{"formula": "Cd1 Si1 Sr1", "sg": "P6_3/mmc", "xc": "SCAN", "volume [Å³ per atom]": 26}
{"formula": "ScYAl2N4", "sg": "P2/m", "xc": "optB88-vdW", "remark": "doubtful: it includes the strain energy of another functional's geometry", "formation energy [eV per atom]": -1.8}
{"formula": "YHf2N3", "sg": "P-3m1", "xc": "PBEsol", "volume [Å³ per atom]": 12}
{"formula": "TiPtGe", "sg": "P-6m2", "xc": "TPSS", "computed band gap [eV]": 0.0}
{"formula": "ordered InSe0.5S0.5", "sg": "Cm", "case": "-2% uniaxial strain along [010]", "xc": "DD-r2SCANH", "computed band gap [eV]": 2.1}
{"formula": "NaSrAs", "sg": "F-43m", "xc": "PET-MAD-S 1.6 (machine-learned potential)", "shear modulus (Hill average) [GPa]": 17.71, "Young's modulus (Hill average) [GPa]": 44.71, "elastic constant C11 [GPa]": 63.32, "elastic constant C12 [GPa]": 15.36, "elastic constant C44 [GPa]": 14.43, "Poisson's ratio (Hill average)": 0.262}
{"formula": "InTaO4 (indium tantalate)", "sg": "Cmmm", "xc": "HSE06", "volume [Å³ per atom]": 12, "measured": "InTaO4 (P2/c): volume 11.98 Å³/atom (diffraction)"}
{"formula": "B2 Cr1 W1", "sg": "Amm2", "xc": "RPA@r2SCAN", "formation energy [eV per atom]": -0.4}
{"formula": "Al3 Rh2 Ti1", "sg": "P4/mmm", "case": "+1.5% biaxial strain in the (001) plane", "xc": "HSE06", "lowest optical phonon at the zone centre (negative if imaginary) [cm⁻¹]": 113.6}
{"formula": "ScSeO3Cl", "sg": "P21/m", "xc": "DD-r2SCANH", "computed band gap [eV]": 7.0}
{"formula": "Co2 Sn2 Sr1", "sg": "I4/mmm", "xc": "r2SCAN", "density of states within about 0.2 eV of the Fermi level [states/eV per atom]": 0.580}
{"formula": "Al6 As1 P5", "sg": "C222", "case": "+0.8% uniaxial strain along [010]", "xc": "DD-r2SCANH", "computed smallest direct gap [eV]": 2.389}
{"formula": "HfSn2", "sg": "Cmcm", "case": "-0.75% biaxial strain in the (001) plane", "xc": "PBEsol", "computed band gap [eV]": 0.0}
{"formula": "SiC (silicon carbide)", "sg": "Cmmm", "case": "+0.8% biaxial strain in the (001) plane", "xc": "r2SCAN+D3(BJ)", "remark": "without LO-TO splitting", "highest zone-center phonon [cm⁻¹]": 1431, "measured": "unstrained SiC (3C (zinc blende), F-43m): highest zone-centre phonon 797.5 cm⁻¹ (292 K, FTIR reflectance)"}
{"formula": "Br1 H1 Se1 Tl2", "sg": "P2_1/m", "case": "-1.2% biaxial strain in the (001) plane", "xc": "r2SCAN+rVV10", "energy relative to the unstrained cell [meV/atom]": 0.665, "mean in-plane stress, positive in tension [GPa]": -0.319}
{"formula": "GaAl3As3Sb", "sg": "P3m1", "case": "-2.4% biaxial strain in the (0001) plane", "xc": "MS2", "volume [Å³ per atom]": 24}